First-principles data

Calculations on SnPbBr4 [P2/m] (+5.4% shear strain between [010] and [001]) with SCAN yield a CBM effective mass of 0.41 m_0.
With DFT (LDA), we obtain for L10 FePt ((001) in-plane biaxial strain of +0.8%) a magnetic moment per atom of 1.61 Bohr magnetons per atom. In experiments on unstrained FePt (P4/mmm), the net moment is 1.7 μB/atom.
Calculations on orthorhombic CFe$_{3}$ [Pnma, #62] ((100) in-plane biaxial strain of +1.5%) with WC yield a magnetic moment per atom of 1.25 Bohr magnetons per atom. Experiment gives unstrained CFe3 (cementite, Pnma) a saturation moment per atom of 1.2 μB (291 K, average per Fe atom at 18 C).
With HSEsol, we obtain for trigonal GaN$_{3}$Sc$_{2}$ [P3m1, #156] (lattice fixed to that of In$_{2}$GaN$_{3}$) a calculated VBM–CBM gap of 3.11 eV.
With rigid-ion Morse (force field), we obtain for tetragonal O$_{4}$SiSn [I4$_{1}$md, #109] a cell volume per atom of 10.2 Å³ per atom.
Calculations on CuAu-ordered AlGaN$_{2}$ [P$\bar{4}$m2, #115] (shear strain of +4.5% between the [110] and [001] directions) with GW (G0W0 from PBE) yield a calculated VBM–CBM gap of 3.92 eV.
With DFT-PBE, we obtain for monoclinic Nb$_{3}$P$_{4}$Ta [Pm, #6] a minimum first-shell coordination distance d$_{min}$ of Ta of 2.398 Å and a longest Ta bond length in the first coordination shell of 2.648 Å.
With DFT-PBE, we obtain for orthorhombic Hf$_{3}$N$_{2}$O$_{3}$ [Cmcm, #63] (uniaxial strain ε = +0.75% along [001]) a cell volume per atom of 14.1 Å³ per atom.